Within GGA-PBE, Co$_3$Ni$_2$Si$_{10}$ (Immm) (-3% (100) biaxial strain, out-of-plane dimension fixed) is found to have an average nearest-neighbor distance ⟨d$_{NN}$⟩ of 2.251 angstrom, a minimum distance from Si to its nearest neighbors of 2.232 angstrom and a longest center-to-vertex distance in the Si coordination polyhedron of 2.660 angstrom. MoO$_6$W (P4/mmm) (2.5 GPa) was studied in GGA-PBE (remark: doubtful), where its N(E) within ~0.2 eV of E$_F$ equals 0.064 states/eV per atom. A nanosheet of SSnTe was studied in GGA-PBE (remark: doubtful), where its work function φ equals 5.53 eV. WO3 (Pm-3m) (+2% uniaxial strain along [001], other dimensions held) was studied in GGA-PBEsol, where its lowest q = 0 optical phonon frequency ν$_{opt}$ (minus sign if imaginary) equals -354.8 cm-1. In the lab, LiI (Fm-3m) shows a bulk modulus of 18.83 GPa (298 K, adiabatic). Within GGA-PBE, rock salt lithium iodide is found to have a bulk elastic modulus of 19 GPa. Within GGA-PBEsol, NTa$_4$ (Pm-3m) is found to have a N(E) within ~0.2 eV of E$_F$ of 0.680 states/eV per atom. AlGaIn2O6 (Cm) (uniaxial strain ε = +0.75% along [010]) was studied in LDA, where its calculated energy gap equals 1.87 eV. In the lab, unstrained MoTe2 (P63/mmc) shows a volume of 24.96 Å³/atom (diffraction). Within rev-vdW-DF2, beta-molybdenum ditelluride (-1% uniaxial deformation along [010]) is found to have a volume per atom of 25.6 Å³/atom. AuInO (Cmme) was studied in GGA-PBEsol, where its N(E) within ~0.4 eV of E$_F$ equals 0.151 states/eV per atom. Within r²SCAN, Mg$_3$O$_4$Zn (Cmmm) (remark: doubtful: it includes the strain energy of another functional's geometry) is found to have an energy relative to the R-3m phase of -2.17 meV per atom. MgSe$_2$Zn (R3m) was studied in PBE0@PBE, where its calculated energy gap equals 3.20 eV. α-magnesium sulfate was studied in r²SCAN, where its hole effective mass (harmonic mean over directions) equals 2.124 mₑ. marcasite iron disulfide (-1.6% uniaxial deformation along [001]) was studied in GGA-PBE, where its lowest q = 0 optical phonon frequency ν$_{opt}$ (minus sign if imaginary) equals 217.9 cm-1. When NiAl (Pm-3m) is measured, the band gap is 0 eV (CsCl structure, metallic, no gap). B2 nickel monoaluminide was studied in LDA, where its calculated energy gap equals 0.00 eV. Within PET-OMat-S (machine-learned potential), MAX-phase CGaMo$_2$ ((0001) in-plane biaxial strain of +0.75%) is found to have a ΔE vs. the undeformed cell of 1.128 meV per atom and a mean in-plane stress (negative in compression) of 1.833 GPa. Within GGA-PBEsol, N$_3$Nb$_2$Ta (P2/m) is found to have a formation enthalpy of -1.14 eV/atom. Within CHGNet 0.3.0 (machine-learned potential), B2 iron monoaluminide (+2% (001) biaxial strain, out-of-plane dimension fixed) is found to have a ΔE vs. the undeformed cell of 7.313 meV per atom and a mean in-plane stress (negative in compression) of 5.667 GPa. As measured, BaMn2O5Y (P4/nmm) has an ordered moment of 2.91 μB (for Mn, powder neutron diffraction). Within LDA, BaMn$_2$O$_5$Y (P4/mmm) (in the ferromagnetic phase) is found to have a N(E) within ~0.2 eV of E$_F$ of 0.352 states/eV per atom, a spin polarization near E$_F$ of -8.13 % and a maximum site-projected spin moment of 3.373 Bohr magnetons. Within GGA-PBEsol, SnGePb4 (P3m1) (at 1.5 GPa) is found to have a calculated energy gap of 0.00 eV. germanium monosulfide (GeS) (R3m) ((0001) in-plane biaxial strain of -2%) was studied in LDA, where its lowest q = 0 optical phonon frequency ν$_{opt}$ (minus sign if imaginary) equals 123.0 cm-1. In experiments on H4K2Mg (I4/mmm), the volume is 15.82 Å³/atom (diffraction). Within PBE+D3(BJ), H$_4$K$_2$Mg (I4/mmm) is found to have a volume per atom of 15.3 Å³/atom. Within r2SCAN+rVV10, Cu$_3$Ni$_3$Sn$_2$ (R3m) (3 GPa) is found to have a N(E) within ~0.2 eV of E$_F$ of 0.426 states/eV per atom. Within LDA, CO$_5$Sb$_2$ (Imm2) is found to have a volume per atom of 12.5 Å³/atom. A nanosheet of molybdenum diselenide (MoSe$_2$) (+1% equibiaxial in-plane strain) was studied in GGA-PBE, where its average nearest-neighbor distance ⟨d$_{NN}$⟩ equals 2.548 angstrom, its distance between the outermost atomic planes equals 3.316 angstrom, its minimum distance from Se to its nearest neighbors equals 2.548 angstrom and its longest center-to-vertex distance in the Se coordination polyhedron equals 2.548 angstrom. In experiments on unstrained Cu2ZnSnSe4 (I-42m), the volume is 22.93 Å³/atom (diffraction). kesterite Cu2ZnSnSe4 (I-4) (+2% uniaxial strain along [110]) was studied in GGA-PBEsol, where its volume per atom equals 22.9 Å³/atom. BiCu$_4$In (P-6m2) (8 GPa) was studied in GGA-PBE, where its volume per atom equals 15.9 Å³/atom. Ge$_5$Sn (Imm2) ((100) in-plane biaxial strain of +0.8%) was studied in GGA-PBEsol, where its volume per atom equals 25.0 Å³/atom. GeN$_8$Si$_4$Zr (R3m) ((11-20) in-plane biaxial strain of -1%) was studied in GFN1-xTB (tight binding), where its ΔE vs. the undeformed cell equals 2.832 meV per atom and its mean in-plane stress (negative in compression) equals -4.772 GPa. Within GGA-PBEsol, CuGdInO$_4$ (I4mm) (2 GPa) is found to have a unit-cell edge length a of 3.819 angstrom, a cell length c of 11.40 angstrom, a ρ of 7.985 g/cc, an average nearest-neighbor distance ⟨d$_{NN}$⟩ of 2.076 angstrom, a minimum distance from O to its nearest neighbors of 1.910 angstrom and a longest center-to-vertex distance in the O coordination polyhedron of 2.265 angstrom. Experiment gives SrO (Fm-3m) a smallest direct gap of 5.79 eV (NaCl structure, 2 K, at X). rock salt strontium oxide was studied in GGA-PBE, where its calculated direct band gap equals 3.412 eV. Within GGA-PBEsol, S$_4$SnTi (Imma) (keeping the TiSnSe$_4$ lattice) is found to have an average nearest-neighbor distance ⟨d$_{NN}$⟩ of 2.488 angstrom and an average S-site bond length (3 nearest neighbors) of 2.542 angstrom. β-NaFeO2-type zinc germanium nitride ((001) in-plane biaxial strain of +1.5%) was studied in MACE-MPA-0 (machine-learned potential), where its ΔE vs. the undeformed cell equals 6.279 meV per atom and its mean in-plane stress (negative in compression) equals 5.502 GPa.